DFT results

InGaAlP3 in Cm, neutral P vacancy (next to 1 Al, 1 Ga and 2 In), under +1.6% of biaxial strain in the (100) plane (on the ordered crystal's own axes), 36-atom cell; DFT-LDA; calculated energy gap between occupied and unoccupied states 0.000 eV
2H-niobium(IV) sulfide, sheet, 1-layer; r²SCAN; electron work function 6.21 eV
BiSbTe3, Pb substituting for Sb in a sheet, under +3% of biaxial strain in its plane, 25% Pb; r²SCAN (remark: doubtful: the moment doesn't fit the electron count, so bands are partly filled on this k-mesh); calculated widest gap in the density of states around EF 0.724 eV; calculated energy gap between occupied and unoccupied states 0.000 eV
LuYO3 in Cm; MACE-MPA-0 (machine-learned potential); incompressibility 125 GPa
trigonal WSSe in #164; DFT-LDA; cell volume per atom 18.3 Å³ per atom
tetragonal Ba2TiRuO6 in #123, Bi_Ti center, 1/4 substitution; GGA-PBE (remark: doubtful); max. atomic spin moment ms 1.185 μB
Hf5CN4 in I4/m, neutral H interstitial, 30-atom cell, from the pure elements; GGA-PBE; formation enthalpy 1.53 eV
eta-AuSn4(110) surface in #68, slab thickness = 5.7 Å; GGA-PBEsol (remark: doubtful); electronic DOS in a window of about ±0.2 eV centered on the Fermi energy 0.454 states/eV per atom
O3-type sodium cobalt oxide; GGA-PBE; a-axis lattice constant 2.930 Å; c-axis lattice parameter 15.67 Å; vs measured: a = 2.889, c = 15.609 Å (O3 three-layer trigonal, single crystal, hexagonal setting, single-crystal diffraction)
rhombohedral tetraaluminium tricarbide; PET-OMAD-S (machine-learned potential); E_form -0.10 eV per atom; vs measured: formation enthalpy -208.8 kJ/mol, or -0.30915 eV/atom (298 K)
orthorhombic Mg2Bi3SbO12 in #35; r2SCAN+D3(BJ); cell volume per atom 12.2 Å³ per atom
TiAl2 in Cmmm, (010) surface, 12.0 Å film; DFT-LDA; mean nearest-neighbour distance 2.678 Å; film thickness measured between the outermost atomic centers 10.16 Å; minimum distance between any two atoms 2.633 Å